Simulation summary

Task: estimate the GGA-PBEsol result for cassiterite (SnO$_{2}$) (biaxially strained by -3% in the (001) plane).
Answer: unit-cell edge length a 4.627 Å, lattice parameter c 3.291 Å, mass density 7.103 g cm⁻³, average nearest-neighbour interatomic distance 2.010 Å, minimum first-shell coordination distance d$_{min}$ of O 2.010 Å and maximum distance from O to its first-shell neighbors 2.073 Å
Experiment gives unstrained SnO2 (rutile, P42/mnm) a = 4.74, c = 3.19 Å. Experiment gives unstrained SnO2 (tetragonal, P42/mnm) a density of 6950 kg/m³ (293 K).

Task: estimate the GGA-PBEsol result for Pd (space group Fm$\bar{3}$m, #225) (ε_[001] = +1.2%, uniaxial).
Answer: density of electronic states g(E) within roughly 0.2 eV on either side of the Fermi level 2.128 states/eV per atom, mean Fermi speed 2.995 10⁵ m/s, orientationally averaged unscreened plasma frequency 7.435 eV, Drude plasma frequency for light polarized in the basal plane 7.426 eV, c-axis Drude plasma frequency 7.453 eV and direction-averaged ρλ 4.079 10⁻¹⁶ Ω m²
Experimentally, unstrained Pd (Fm-3m) has a plasma energy of 5.5 eV and a plasma energy of 6.5 eV (crystalline, Drude range up to 0.16 eV, damping 0.16 eV, optical).

Task: estimate the PET-OMAD-S (machine-learned potential) result for AlB2-type NbB$_{2}$ (space group P6/mmm, #191).
Answer: bulk modulus K 253 GPa

Task: estimate the GGA-PBEsol result for zinc-blende CdS (pressure: 2 GPa).
Answer: theoretical electronic band gap 1.07 eV
As measured, CdS (zincblende, F-43m) at ambient pressure has a band gap of 2.4 eV (300 K, direct).

Task: estimate the GGA-PBEsol result for MoVN$_{2}$ (space group P$\bar{6}$m2, #187) (keeping the NbVN$_{2}$ lattice).
Answer: basal-plane ρλ 8.440 10⁻¹⁶ Ω m² and ρλ product along [001] 113.7 10⁻¹⁶ Ω m²

Q: What does AM05 give for AuAg$_{2}$In (space group P$\bar{6}$m2, #187) (remark: doubtful)?
A: The density of electronic states g(E) within roughly 0.2 eV on either side of the Fermi level is 0.304 states/eV per atom and the mean Fermi speed is 8.738 10⁵ m/s.

Q: What does GGA-PBE give for NbTiMo (space group I4mm, #107)?
A: The cell volume per atom is 16.8 Å3/atom.

Q: What does GGA-PBEsol give for hcp Re (space group P63/mmc) (at 2 GPa)?
A: The density of electronic states g(E) within roughly 0.2 eV on either side of the Fermi level is 0.841 states/eV per atom, the mean Fermi speed is 5.577 10⁵ m/s, the G$_{VRH}$ is 187.3 GPa, the VRH-averaged elastic modulus E is 487.8 GPa, the c$_{11}$ is 669.7 GPa and the c$_{12}$ is 312.9 GPa.
Experimentally, Re (P63/mmc) at ambient pressure has a shear modulus of 181 GPa (polycrystal, 298 K). Experimentally, Re (hcp, P63/mmc) at ambient pressure has a Young's modulus of 463 GPa. Experimentally, Re (hexagonal, P63/mmc) at ambient pressure has a C11 of 618.2 GPa (single crystal, 298 K) and a C12 of 277 GPa (single crystal, 293 K, ultrasonic).

Q: What does optB88-vdW give for PbTiO$_{3}$ (space group P4mm, #99) (+3% biaxial strain parallel to (001), zero out-of-plane strain)?
A: The strain energy per atom is 21.33 meV atom⁻¹ and the ⟨σ$_{∥}$⟩ (tension positive) is 8.451 GPa.

Task: estimate the GW (G0W0@PBE) result for rock-salt CaTe.
Answer: theoretical electronic band gap 2.75 eV
Experimentally, it has an optical gap of 4.1 eV.

Q: What does PET-OMat-S (machine-learned potential) give for HfZrNb$_{2}$N$_{4}$ (space group Cmmm, #65)?
A: The formation enthalpy is -1.37 eV/atom.

Q: What does GGA-PBEsol give for Ti$_{2}$CGe MAX phase (ε_[0001] = -1.5%, uniaxial)?
A: The mean ε$_{trans}$ is 0.409 %.

Task: estimate the r²SCAN+D3(BJ) result for CsCl-type CsBr (space group Pm-3m) (at 8 GPa).
Answer: cell volume per atom 30.7 Å3/atom

Q: What does PW91 give for ζ′-Au$_{5}$Sn (ε_[0001] = +1.6%, uniaxial)?
A: The density of electronic states g(E) within roughly 0.2 eV on either side of the Fermi level is 0.237 states/eV per atom.

Task: estimate the GW (G0W0@PBE) result for half-Heusler TiPdSn.
Answer: theoretical minimum direct band gap 1.548 eV

Q: What does GGA-PBEsol give for HfZrGeSi (space group P4/mmm, #123) (remark: doubtful)?
A: The c-axis Drude plasma frequency is 2.560 eV.

Q: What does GGA-PBEsol give for rock-salt NaF (space group Fm$\bar{3}$m, #225) (biaxially strained by +1% in the (001) plane)?
A: The cell volume per atom is 12.7 Å3/atom.
Measurements on unstrained NaF (Fm-3m) find a volume of 12.44 Å³/atom (303 K, diffraction).

Task: estimate the AM05 result for fluorite-type AuAl$_{2}$ (biaxially strained by -1% in the (001) plane).
Answer: theoretical electronic band gap 0.00 eV
Measurements on unstrained AuAl2 (Fm-3m) find a band gap of 0 eV (a metal, no gap).

Q: What does BLYP give for Hf$_{2}$Ge (space group I4/mcm, #140) (biaxially strained by +2.4% in the (001) plane)?
A: The strain energy per atom is 17.90 meV atom⁻¹ and the ⟨σ$_{∥}$⟩ (tension positive) is 5.660 GPa.

Task: estimate the GGA-PBEsol result for In$_{2}$GaN$_{3}$ (space group I$\bar{4}$m2, #119).
Answer: cell volume per atom 14.0 Å3/atom

Q: What does GLLB-SC give for alpha-AlF$_{3}$ (space group R$\bar{3}$c, #167) (keeping the GaF$_{3}$ lattice) (remark: doubtful)?
A: The orientationally averaged effective hole mass (harmonic average) is 1.244 mₑ.

Task: estimate the LDA result for zinc-blende ZnS (space group F$\bar{4}$3m, #216).
Answer: ν$_{VRH}$ 0.311, isotropic aggregate V$_{P}$ 5.610 km/s, isotropic aggregate V$_{S}$ 2.938 km/s and elastic Debye temperature θ$_{D}$ 368.9 K
In the lab, ZnS (F-43m) shows a Poisson's ratio of 0.29 (sphalerite, CVD material), a longitudinal speed of sound of 5.38 km/s (sphalerite, isotropic polycrystal average), a transverse speed of sound of 2.776 km/s (295 K, Voigt-Reuss-Hill average of measured elastic constants) and a Debye temperature of 352 K (sphalerite, 77 K).

Q: What does r²SCAN give for Sn$_{2}$CuIn (space group P$\bar{6}$m2, #187)?
A: The formation enthalpy is 0.20 eV/atom.

Task: estimate the LDA result for MgNiP (space group F$\bar{4}$3m, #216).
Answer: density of electronic states g(E) within roughly 0.2 eV on either side of the Fermi level 0.497 states/eV per atom, mean Fermi speed 5.822 10⁵ m/s, G$_{VRH}$ 45.76 GPa, VRH-averaged elastic modulus E 122.5 GPa, c$_{11}$ 193.4 GPa and c$_{12}$ 92.93 GPa